DFT results

Crystal & Space group & System & Method & Calculated band gap [eV] & observed \\
\hline
Mg$_{3}$BN$_{3}$ (magnesium boron nitride) & P4/mmm & - & rSCAN & 0.75 & - \\
Ga3AlAs4 & Amm2 & - & GW (G₀W₀@HSE06) & 1.95 & Ga0.75Al0.25As (alloy, F-43m): band gap 1.81 eV (film, 300 K, direct, reflectivity) \\
ordered Sn$_{0.125}$Ge$_{0.25}$Si$_{0.625}$ & R3m & - & GFN1-xTB (tight binding) & 0.00 & - \\
Ag$_{3}$AsS$_{4}$ (silver thioarsenate) & I$\bar{4}$2m & - & HISS & 2.26 & - \\
ScNi$_{4}$Cu intermetallic & F$\bar{4}$3m & external pressure of 6 GPa & DFT-PBEsol & 0.00 & - \\
MgHg$_{5}$S$_{4}$Te$_{2}$ & P3m1 & - & MS0 & 0.00 & - \\
AlBAs$_{2}$ & P$\bar{4}$m2 & at the lattice parameters of AlBP$_{2}$ & DFT-HSE06 & 0.89 & - \\
ordered Cd$_{0.75}$Zn$_{0.25}$Se$_{0.75}$Te$_{0.25}$ & Cm & under uniaxial strain of +0.75% in the [100] direction & DFT-HSE06 & 1.30 & - \\
tantalum iridium silicide TaIrSi & F$\bar{4}$3m & under uniaxial strain of -4.5% in the [111] direction & DSH & 1.13 & - \\
RbLaSnBr6 & P312 & -1% biaxial strain in the (11-20) plane & DFT-HSE06 & 4.28 & - \\
yttrium niobium vanadium oxide Y$_{2}$NbVO$_{8}$ & I$\bar{4}$m2 & - & DD-r²SCANH & 5.88 & - \\
GeZr2TiO8 & Cmm2 & - & DFT-HSE06 & 3.85 & - \\
SrCd$_{4}$ intermetallic & I4/mmm & - & TASK & 0.00 & - \\
Cu$_{3}$AsSe$_{4}$ & P$\bar{4}$3m & external pressure of 1 GPa & vdW-DF3-opt2 & 0.00 & Cu3AsSe4 (I-42m) at ambient pressure: band gap 0.88 eV (298 K) \\
ZrS2 & Pca21 & - & rMS-RPBEl & 1.25 & ZrS2 (1T, P-3m1): band gap 1.7 eV \\
cobalt hafnium niobium silicide Co$_{4}$HfNbSi$_{4}$ & Cmmm & - & r²SCAN-L & 0.00 & - \\
TaSn intermetallic & P2$_{1}$3 & - & DFT-r2SCAN & 0.00 & - \\
HfZrSe3Te & P3m1 & -1% biaxial strain in the (0001) plane & DFT-r2SCAN & 0.00 & - \\
BaZnTe2O7 & Ama2, No. 40 & at 2.5 GPa & DFT-r2SCAN & 2.46 & - \\
CaCd2ZnSe4 & R3m & at 4 GPa & DSH+SOC & 2.31 & - \\
Nb$_{2}$CuS$_{5}$O & P1 & under uniaxial strain of +1.5% in the [010] direction & PBEsol+U & 0.00 & - \\
In4GaP2Sb3 & R3m & - & DFT-PBEsol & 0.00 & - \\
Li3As & Fm-3m & - & DFT-HSE06 & 1.82 & - \\
AuAgCuZn intermetallic & F$\bar{4}$3m & - & DFT-HSE06 & 0.00 & - \\
HfTiB4 & Pmmm & - & r²SCAN+SOC & 0.00 & - \\
YScAg4 & C2/m & +1.5% biaxial strain in the (010) plane, other dimensions held & DFT-HSE06 & 0.00 & - \\
scandium aluminum nitride Sc$_{6}$AlN$_{7}$ & Immm & +0.8% isotropic strain within the (001) plane & r²SCAN+rVV10 & 0.51 & - \\
ordered ZnS$_{0.5}$Te$_{0.5}$ & R3m & shear strain of +5.4% between the [0001] and [1$\bar{1}$00] directions & DD-r²SCANH & 1.54 & unstrained ZnS0.5Te0.5 (alloy): band gap 2.36 eV \\
Sr5CaAg4In2 & C2/m & - & DFT (LDA) & 0.00 & - \\
ordered CaTiSn$_{0.5}$Si$_{0.5}$O$_{5}$ & C2 & +2.25% (010) biaxial strain, out-of-plane dimension fixed & DSH & 5.67 & - \\
Pt$_{3}$SeS$_{3}$Te$_{2}$ & P3m1 & +1.2% isotropic strain within the (0001) plane & HSE06+D3(BJ) & 0.00 & - \\
MgSnSeTe & P6$_{3}$mc & - & RS-DDH & 1.31 & - \\